First-principles data

## chalcopyrite CuInS2 in I-42d
HSE06+D3 results
Debye temperature: 284 K
experiment: Debye temperature 273 K (T -> 0 K)

## rock-salt BaSe in Fm-3m
vdW-DF3-opt2 results
calculated electronic band gap: 1.88 eV
experiment: band gap 3.6 eV

## YBCO (Ba2YCu3O7)
r2SCANh results
formation energy: -2.05 eV per atom
experiment: formation enthalpy -2.12 eV/atom (solution calorimetry)

## cubic Tl3TaS4 in I-43m, no. 217
LAK results
lattice parameter a: 7.927 Å
experiment: a = 7.67 Å (diffraction)